Simulation summary

crystal; symmetry; case; functional; remark; result; experiment
Se1 Te1 W1; -; free-standing 2D crystal; DFT-PBEsol; doubtful; valence band maximum below the vacuum level 5.3 eV; -
Ge3C; R3m; (11-20) surface, 5.5 Å film; DFT-PBEsol; -; workfunction 4.7 eV; -
alpha-gallium nitride(10-10); -; 5.6 Å film; PBE0@PBE; -; valence band maximum below the vacuum level 6.9 eV; "GaN (P63mc): ionisation energy = 7.5 eV (p-type; sum of electron affinity and band gap)"
orthorhombic B2 Co1 Fe1; Pmn2_1; -; PET-OMat-S (machine-learned potential); -; lowest zone-center optical phonon frequency (negative if imaginary) 188.3 cm⁻¹; -
zinc-blende InAs; F-43m; neutral As-on-In antisite, 32-atom cell, In-rich; DFT-PBEsol; -; formation energy 2.1 eV; -
Cd3Zn2Se4Te; Cm; -; PBE+D3; -; CBM effective mass 0.07 m_e; -
RuIrO4; P-421m; -; TPSS; -; density of states within about 0.4 eV of the Fermi energy 0.476 states/eV per atom; -
rhombohedral Al1 Ga2 O6 Ti1; R3; -; MACE-MPA-0 (machine-learned potential); -; Debye temperature derived from elastic moduli 609.0 K; -
tetragonal zirconia(100); P4_2/nmc; 12.7 Å film; DFT-HSE06; -; conduction band minimum below the vacuum level 1.7 eV; ZrO2 (phase not stated): electron affinity = 2.5 eV
orthorhombic Cl1 Cr1 O4 Sr2; Pbcm; substitutional Te impurity at the Cl site, 1 in 4; DFT-PBEsol; -; substitution energy E_sub 2.8 eV; -
umangite (Cu3Se2); -; (100) surface plane, 6.2 Å film; DFT-PBE; doubtful: it includes the strain energy of another functional's geometry; γ_surf 1.1 J/m²; -
cubic Cl6 K1 Rb1 Ti1; F-43m; -; PET-MAD-S 1.6 (machine-learned potential); -; bulk modulus 15 GPa; -
tetragonal Ag1 Ti1(110); P4/nmm; 6.0 Å film; DFT (LDA); -; workfunction 4.4 eV; -
trigonal Al1 Mo1 Nb1(11-20); P3m1; 9.0 Å film; PET-MAD-S 1.6 (machine-learned potential); -; γ_surf 2.4 J/m²; -
monoclinic S6 Sn2 V1; C2/m; -; PBE+D3(BJ); -; mean interlayer distance 5.545 Å; -
δ-molybdenum mononitride; P6_3mc; substitutional W impurity at the Mo site (site 2 of 2), 1 in 16; r2SCAN+rVV10; -; substitution energy E_sub 0.4 eV; -
Ca2PbO4; Pbam; (010) surface, 9.9 Å film; PBE+D3; doubtful: it includes the strain energy of another functional's geometry; γ_surf 1.4 J/m²; -
W3MoSe6Te2; Pm; -; PBE+D3(BJ); -; mean atomic volume 21 A^3/atom; -
zinc-blende indium phosphide; -; -; DFT-PBE; -; unit-cell parameter a 5.954 Å; a = 5.87 Å (cubic, single crystal)
monoclinic N1 Se1 Ta1; P2_1/c; -; DFT-PBEsol; -; formation enthalpy -0.8 eV atom⁻¹; -
tetragonal Co1 Fe2 O3(001); I4/mmm; 12.6 Å film; PET-OMat-S (machine-learned potential); -; γ_surf 0.7 J/m²; -
cubic Nb1 Ni1 Si1(110); F-43m; 4.0 Å film; DFT-r2SCAN; doubtful: it includes the strain energy of another functional's geometry; γ_surf 2.1 J/m²; -
monoclinic lithium nickel oxide(100); C2/m; 4.7 Å film; DFT (LDA); -; calculated band gap Eg 0.2 eV; bulk LiNiO2 (R-3m): band gap = 0.4 eV (powder)
R8 germanium; R-3; -; DFT-PBE; -; mean atomic volume 22 A^3/atom; Ge (Fd-3m): volume = 22.64 Å³/atom (298 K, diffraction)